We ran G0W0 from r2SCAN on ordered Mg0.2Cd0.8Se (I-4) (start: r²SCAN) and found that its least direct gap by G0W0 from r2SCAN is 2.31 eV and its excess of the least direct gap over the band gap by G0W0 from r2SCAN is 0.00 eV.
We ran G0W0 from r2SCAN on AgGaGeSe4 (I-4) and found that its least direct gap by G0W0 from r2SCAN is 2.50 eV and its excess of the least direct gap over the band gap by G0W0 from r2SCAN is 0.03 eV. Experiment gives Ag0.5Ga0.5Ge0.5Se2 (alloy, I-42d) a band gap of 2.01 eV (UV-Vis diffuse reflectance).
When RhSeCl (P6_3mc) (start: r²SCAN) is calculated with G0W0 from r2SCAN, the least direct gap by G0W0 from r2SCAN is 2.25 eV and the excess of the least direct gap over the band gap by G0W0 from r2SCAN is 0.17 eV.
When MoSI (F-43m) (start: r²SCAN) is calculated with G0W0 from r2SCAN, the least direct gap by G0W0 from r2SCAN is 1.72 eV and the excess of the least direct gap over the band gap by G0W0 from r2SCAN is 0.06 eV.
We ran G0W0 from r2SCAN on RhAsS (P213) and found that its least direct gap by G0W0 from r2SCAN is 2.17 eV and its excess of the least direct gap over the band gap by G0W0 from r2SCAN is 0.30 eV.
When In2Se3 (C2/m) (start: r²SCAN) is calculated with G0W0 from r2SCAN, the least direct gap by G0W0 from r2SCAN is 1.64 eV and the excess of the least direct gap over the band gap by G0W0 from r2SCAN is 0.12 eV. Experimentally, In2Se3 (phase not stated) has a smallest direct gap of 1.42 eV (direct).
When beta-InSe (start: r²SCAN) is calculated with G0W0 from r2SCAN, the least direct gap by G0W0 from r2SCAN is 1.47 eV and the excess of the least direct gap over the band gap by G0W0 from r2SCAN is 0.00 eV. When it is measured, the band gap is 1.34 eV (single crystal, 17 K, optical absorption edge).
We ran G0W0 from r2SCAN on SbIF2 (Amm2) (start: r²SCAN) and found that its least direct gap by G0W0 from r2SCAN is 1.53 eV and its excess of the least direct gap over the band gap by G0W0 from r2SCAN is 0.02 eV.
We ran G0W0 from r2SCAN on BaZrO2F2 (Cmc2_1) and found that its least direct gap by G0W0 from r2SCAN is 7.00 eV and its excess of the least direct gap over the band gap by G0W0 from r2SCAN is 0.40 eV.
We ran G0W0 from r2SCAN on CaAl2P2 (P63/mmc) (start: r²SCAN) and found that its least direct gap by G0W0 from r2SCAN is 2.74 eV and its excess of the least direct gap over the band gap by G0W0 from r2SCAN is 1.50 eV.
We ran G0W0 from r2SCAN on In2TeSe2 (Cc) (start: r²SCAN) and found that its least direct gap by G0W0 from r2SCAN is 1.85 eV and its excess of the least direct gap over the band gap by G0W0 from r2SCAN is 0.00 eV.
When beta-SeO2 (Pmc21) (start: r²SCAN) is calculated with G0W0 from r2SCAN, the least direct gap by G0W0 from r2SCAN is 6.13 eV and the excess of the least direct gap over the band gap by G0W0 from r2SCAN is 0.25 eV.
We ran G0W0 from r2SCAN on Li3BO3 (P6_3/m) (start: r²SCAN) and found that its least direct gap by G0W0 from r2SCAN is 7.64 eV and its excess of the least direct gap over the band gap by G0W0 from r2SCAN is 0.04 eV.
We ran G0W0 from r2SCAN on K2NiS2 (Immm) (start: r²SCAN) and found that its least direct gap by G0W0 from r2SCAN is 2.31 eV and its excess of the least direct gap over the band gap by G0W0 from r2SCAN is 0.36 eV.
We ran G0W0 from r2SCAN on KCdAs (P4/nmm) (start: r²SCAN) and found that its least direct gap by G0W0 from r2SCAN is 1.03 eV and its excess of the least direct gap over the band gap by G0W0 from r2SCAN is 0.00 eV.
We ran G0W0 from r2SCAN on LiZnN (P6_3mc) (start: r²SCAN) and found that its least direct gap by G0W0 from r2SCAN is 1.41 eV and its excess of the least direct gap over the band gap by G0W0 from r2SCAN is 0.00 eV. In experiments on LiZnN (F-43m), the band gap is 1.91 eV (at an unstated temperature).